1. silver hydrogen difluoride (R-3m): rSCAN (remark: doubtful: it includes the strain energy of another functional's geometry) formation enthalpy -1.41 eV atom⁻¹
2. Hf<sub>3</sub>Zr<sub>3</sub>WN<sub>7</sub> (I4mm): PBE formation enthalpy -1.47 eV atom⁻¹
3. BiSbSeTe<sub>2</sub> (Cm): PET-MAD-S 1.6+D3(BJ) (machine-learned potential) formation enthalpy -0.20 eV atom⁻¹
4. TmHg (Pm-3m): LDA density of states N(E) averaged over approximately E<sub>F</sub> ± 0.2 eV 5.284 states/eV per atom, average v<sub>F</sub> 0.741 10⁵ m/s, spin polarization ratio near the Fermi energy -89.41 %, largest atomic spin magnetic moment 1.221 μB
5. AuIn (P3m1): PET-OMAD-S (machine-learned potential) (remark: doubtful: it relaxed to a cell whose proportions differ from the given one's by over 8%) formation enthalpy -0.04 eV atom⁻¹ [experiment: AuIn (phase not stated): formation enthalpy -10.8 kcal/mol, or -0.234 eV/atom (298.15 K)]
6. HfZr<sub>4</sub>NbN<sub>6</sub> (Cm), +3% biaxial strain in the (001) plane: r2SCAN V/N 12.2 A^3/atom
7. Cs<sub>2</sub>PdC<sub>2</sub> (P-3m1), at 2 GPa: PET-OMat-S (machine-learned potential) V/N 28.2 A^3/atom [experiment: Cs2PdC2 (P-3m1) at ambient pressure: volume 29.02 Å³/atom (diffraction)]
8. strontium aluminum tantalate (P4/mmm): PBEsol computed E<sub>g</sub>^dir 1.640 eV
9. ordered CuAl<sub>0.5</sub>Ga<sub>0.5</sub>S<sub>2</sub> (I-4), -1% biaxial strain in the (001) plane: PET-OMAD-S (machine-learned potential) V/N 18.0 A^3/atom
10. indium(II) sulfide, two-dimensional (2D) nanosheet: PBEsol electron band mass 0.24 m_e
11. CoRu<sub>3</sub>Si<sub>4</sub> (Pm), -0.75% uniaxial strain along [100]: CHGNet 0.3.0 (machine-learned potential) E<sub>strained</sub> − E<sub>unstrained</sub> 0.207 meV atom⁻¹, axial stress under uniaxial loading (tensile positive) -0.654 GPa
12. AsTe (Fm-3m), +1% biaxial strain in the (111) plane: PBE E<sub>strained</sub> − E<sub>unstrained</sub> 0.606 meV atom⁻¹, mean in-plane stress (negative in compression) 0.557 GPa
13. VGa2 (P6422): PW91 computed E<sub>g</sub> 0.00 eV
14. BaSnTi<sub>2</sub>O<sub>6</sub> (P4/mmm): PBEsol mass per unit volume 6.061 g/cm^3, nearest-neighbor distance averaged over all atoms 2.124 Å, unit-cell parameter a 3.947 Å, c-axis lattice parameter 7.874 Å, average Sn-site bond length (12 nearest neighbors) 2.766 Å
15. NbTiGe<sub>2</sub> (Cmmm): PBE mass per unit volume 7.141 g/cm^3, nearest-neighbor distance averaged over all atoms 2.625 Å, unit-cell parameter a 3.639 Å, unit-cell parameter b 4.769 Å, c-axis lattice parameter 7.665 Å, average Nb-site bond length (12 nearest neighbors) 2.922 Å
16. V2NbMoO8 (Cmmm), -1% biaxial strain in the (100) plane: PBE unit-cell parameter a 6.654 Å, unit-cell parameter b 6.695 Å, c-axis lattice parameter 5.761 Å, mass per unit volume 5.418 g/cm^3, nearest-neighbor distance averaged over all atoms 1.954 Å, shortest center-to-vertex distance in the O coordination polyhedron 1.935 Å
17. D03 Fe<sub>3</sub>Ga, spins ferromagnetic: PBEsol density of states N(E) averaged over approximately E<sub>F</sub> ± 0.4 eV 0.913 states/eV per atom, spin polarization ratio near the Fermi energy -33.54 %, largest atomic spin magnetic moment 2.438 μB [experiment: Fe3Ga (Fm-3m): ordered moment 2.18 μB (for Fe, 298 K, site D)]
18. GeSiCSn (R3m): PBEsol density of states N(E) averaged over approximately E<sub>F</sub> ± 0.2 eV 0.050 states/eV per atom
19. KCoNiIn<sub>9</sub> (P-6m2), -1.2% biaxial strain in the (10-10) plane: PET-MAD-S 1.6 (machine-learned potential) V/N 23.1 A^3/atom
20. CaCu5-type GdCo<sub>5</sub>: PBEsol (remark: not the ground state) computed E<sub>g</sub> 0.00 eV
21. HfNbB<sub>2</sub> (Pmn2<sub>1</sub>): PBEsol mass per unit volume 10.20 g/cm^3, nearest-neighbor distance averaged over all atoms 2.138 Å, unit-cell parameter a 3.152 Å, unit-cell parameter b 6.318 Å, c-axis lattice parameter 4.792 Å, average Nb-site bond length (6 nearest neighbors) 2.415 Å
22. Ag<sub>5</sub>In<sub>3</sub>Sb<sub>4</sub> (Pmm2), +5.4% shear strain between [001] and [010]: PBEsol (remark: doubtful) density of states N(E) averaged over approximately E<sub>F</sub> ± 0.4 eV 0.375 states/eV per atom
23. K<sub>5</sub>CuSb<sub>2</sub> (R-3m): PBEsol0 computed E<sub>g</sub>^dir 2.303 eV
24. Zn<sub>3</sub>SeTe<sub>2</sub> (I-4m2): PBEsol (remark: doubtful) static relative permittivity 11.4